compound  space group  case  method  remark  result  measured
orthorhombic MoMn  #65  uniaxial [100] strain of -0.5%  PBEsol  -  lattice constant a 3.055 Å; lattice constant b 4.238 Å; lattice constant c 4.077 Å; density 9.493 g/cm³; mean distance to the nearest neighbour 2.547 Å; shortest distance from Mn to its first shell of neighbours 2.547 Å  -
trigonal InGaAlP₃  #156  -  PBE  -  elastic constant C33 146.3 GPa; elastic constant C44 36.13 GPa; hole mass (harmonic mean over directions) 0.240 m_e  -
orthorhombic Fe₂PtNi  #25  (010) in-plane biaxial strain of -1.5%  PBEsol  -  net moment 1.53 μB/atom  -
monoclinic Co₄NiSi₁₀  #12  uniaxial [001] strain of -0.8%  optB88-vdW  -  computed band gap 0.00 eV  -
La3Ti2AlO9  P4/mmm  -  MACE-MPA-0 (machine-learned potential)  -  elastic constant C44 86.04 GPa; Poisson's ratio (Hill average) 0.302; longitudinal speed of sound in a polycrystal 7.167 km/s; transverse speed of sound in a polycrystal 3.815 km/s; elastic Debye temperature 554.8 K  -
cubic Al₄As₃P  #215  -  PBE+D3(BJ)  -  hole mass (harmonic mean over directions) 0.266 m_e; shear modulus (Hill average) 43.25 GPa; Young's modulus (Hill average) 109.0 GPa; elastic constant C11 114.7 GPa; elastic constant C12 56.51 GPa  -
tetragonal RhAl₂  #123  -  revPBE  -  computed band gap 0.00 eV  -
cubic RuAl₂Co  #225  under an applied pressure of 20 GPa  PBEsol  -  density of states within about 0.2 eV of the Fermi level 0.451 states/eV per atom; mean Fermi velocity 5.166 10⁵ m/s  -
rhombohedral In₃SbTe₆  #160  -  PBE+D3  doubtful: it includes the strain energy of another functional's geometry  energy of formation -0.24 eV/atom  -
monoclinic HfZrTi₂S₈  #6  -  GW (G0W0@PBE)  -  computed band gap 1.16 eV  -
tetragonal Pb₃SnTi₂O₉  #123  -  PBE  -  lattice constant a 4.029 Å; lattice constant c 12.02 Å; density 8.342 g/cm³; mean distance to the nearest neighbour 2.148 Å  -
rhombohedral Li₄TaBiNb₂O₁₂  #146  -  rev-vdW-DF2  -  mean electron mass 2.30 m_e  -
WMoS₂Se₂  -  nanosheet, uniaxially strained by +3.2% along a shortest lattice vector, transverse dimensions unchanged  PET-MAD-S 1.6+D3(BJ) (machine-learned potential)  without LO-TO splitting  top optical phonon 393 cm-1  -
tetragonal W₃MoO₁₂  #107  (100) in-plane biaxial strain of -0.75%  PBEsol  -  energy relative to the unstrained cell 2.602 meV/atom; mean in-plane stress, positive in tension -3.644 GPa  -
GdAlO3  R-3c  +1% uniaxial strain along [1-100]  PBE  doubtful: the cells may differ in a second way, such as a distortion that only some of them made, so their differences needn't come from the stated change  volume 10.6 Å³/atom  unstrained GdAlO3 (Pnma): volume 10.38 Å³/atom (295 K, diffraction)
monoclinic SnSiO₄  #4  -  MACE-MPA-0 (machine-learned potential)  -  volume 18.7 Å³/atom  -
rhombohedral CaMnSSe  #160  -  AM05  not the ground state  volume 20.7 Å³/atom  -
ScIn2B3N6  P31m  -  MACE-MPA-0 (machine-learned potential)  -  volume 10.3 Å³/atom  -
monoclinic Ga₄Al₂P₃As₃  #8  +3% [010] uniaxial strain, lateral dimensions fixed  PBE  -  hole mass (harmonic mean over directions) 0.179 m_e; energy relative to the unstrained cell 7.698 meV/atom; uniaxial stress, positive in tension 3.722 GPa  -
NiTe  -  nanosheet  PBE  -  density of states within about 0.2 eV of the Fermi level 0.928 states/eV per atom  -
Cd3ZnS4  Cm  +1.2% uniaxial strain along [100]  MACE-MPA-0 (machine-learned potential)  -  volume 24.7 Å³/atom  -
TiSnS₄  -  nanosheet, with the lattice vectors of ZrSnS₄  HSE06  -  computed band gap 1.01 eV  -
monoclinic CdSnI₄  #12  -  LDA  -  computed band gap 1.51 eV  -
tetragonal FeCo₂Ni  #123  -  LDA  -  volume 10.1 Å³/atom  -